First-principles data

With r²SCAN, we obtain for MoS4Ta (space group P-6m2, no. 187) a cell volume per atom of 19.8 Å³ per atom.

With r2SCAN, averaged at 300 K, we obtain for Ge3PbSe4 (space group Pm, no. 6) an avg. m_h* of 0.73 mₑ.

Calculations on CuLuSb2 (space group P4/nmm, no. 129) with isotropic Eliashberg theory in PBEsol yield an isotropic Migdal–Eliashberg critical temperature of 0.1 K.

Calculations on Zr2TiSi (space group I-4) with GGA-PBE yield a magnetic moment of 0.00 μB/atom.

Calculations on AsBr6Sb (space group R3, no. 146) with r2SCAN+D3 yield a highest hole effective mass in any crystal direction of 0.857 mₑ, a splitting between the top two valence bands at the VBM of 0.62 eV, an electron–hole mass asymmetry (larger mean mass divided by smaller) of 1.32 and an averaged effective mass of the heavier carrier type (electron or hole) of 1.06 mₑ.

With r²SCAN, we obtain for B20-type GeRh a magnetic moment of 0.00 μB/atom.

With r²SCAN, we obtain for B2KO6Sb (space group R-3, no. 148) a cell volume per atom of 12.6 Å³ per atom. In experiments on B2KO6Sb (Cc), the volume is 12.15 Å³/atom (293 K, diffraction).

Calculations on AlCdSbTe (space group Pca2_1, no. 29) with r²SCAN yield a magnetic moment of 0.00 μB/atom.

Calculations on Yb2TlGe2 (space group P4/mbm) with r²SCAN yield a cell volume per atom of 23.7 Å³ per atom.

With r2SCAN with the coupling to phonons, we obtain for H2TcZr2 (space group I4/mmm, no. 139) a γ (r2SCAN) of 6.37 mJ/(mol K²).

With r2SCAN+rVV10, we obtain for CaNb2O6 (space group Aea2) a cell volume per atom of 12.3 Å³ per atom. When CaNb2O6 (Pbcn) is measured, the volume is 12.41 Å³/atom (diffraction).

With r²SCAN, we obtain for LiPdPtZn (space group F-43m, no. 216) a decomposition energy (negative if stable) of -4 meV per atom and a DOS(E_F) of 0.17 per eV per atom.

Calculations on AsCa3Sb (space group R-3, no. 148) with DD-r2SCANH with spin-orbit coupling yield a theoretical E_g of 2.24 eV.

With G0W0 from r2SCAN, we obtain for antifluorite K2O (gap: G0W0, wavelength: 589, thickness: 500) a theoretical G0W0 band gap used for the scissor correction of the spectrum of 3.69 eV.

With HSE, we obtain for BiIS (space group Pnma, no. 62) a theoretical direct band gap of 2.58 eV. Measurements on it find a smallest direct gap of 1.63 eV (room-temperature photoluminescence peak).

With isotropic Eliashberg theory in PBEsol, we obtain for AcH2 (space group Fm-3m, no. 225) an isotropic Migdal–Eliashberg critical temperature of 0.0 K.